With hybrid DFT (HSE06), we obtain for trigonal In$_2$Al$_2$NAs$_3$ (No. 156) a V/N of 22.2 Å³/atom.
With DFT (r2SCAN), we obtain for tetragonal Rb$_4$Li$_4$TeSe$_3$ (No. 107) a V/N of 28.1 Å³/atom.
As measured, SrZrO3 (Pnma) has a volume of 13.79 Å³/atom (diffraction). With MACE-MPA-0 (machine-learned potential), we obtain for SrZrO3 (R-3) a V/N of 15.5 Å³/atom.
Calculations on tetragonal In$_2$Au$_4$PBi (No. 139) with PET-OMat-S (machine-learned potential) yield a V/N of 23.0 Å³/atom.
Calculations on orthorhombic InB$_4$N$_5$ (No. 44) (at p = 4.5 GPa) with DFT (r2SCAN) yield a V/N of 7.3 Å³/atom.
Calculations on Ba3Lu2O6 (I4/mmm) with DFT (PBEsol) yield a V/N of 17.6 Å³/atom.
Calculations on monoclinic Nb$_2$GaB (No. 8) with DFT (r2SCAN) yield a V/N of 15.1 Å³/atom.
Calculations on rhombohedral Ba$_2$Rh$_2$Ga (No. 166) with DFT (PBEsol) yield a V/N of 31.7 Å³/atom.
Calculations on hexagonal LiSnN (No. 186) with DFT (PBEsol) yield a V/N of 14.9 Å³/atom.
With PET-OMat-S+D3(BJ) (machine-learned potential), we obtain for monoclinic HgCdSe$_2$ (No. 8) a V/N of 29.1 Å³/atom.
Experiment gives unstrained BN (F-43m) a volume of 5.91 Å³/atom (diffraction). With HISS, we obtain for zinc-blende BN (ε_[001] = +3.6%, uniaxial) a V/N of 5.9 Å³/atom.
With OFR2, we obtain for tetragonal Au$_2$Cu$_3$ (No. 139) (at p = 3 GPa) a V/N of 13.5 Å³/atom.
Calculations on monoclinic SnSiGe$_2$ (No. 6) with OFR2 yield a V/N of 24.5 Å³/atom.
With DFT (PBEsol), we obtain for Sc2AlN3 (P-3m1) a V/N of 10.2 Å³/atom.
Calculations on ScInN2 (I41/amd) with PET-MAD-S 1.6+D3(BJ) (machine-learned potential) yield a V/N of 11.8 Å³/atom.
With SevenNet-0 (machine-learned potential), we obtain for trigonal Co$_2$Al$_2$Ge (No. 164) a V/N of 13.4 Å³/atom.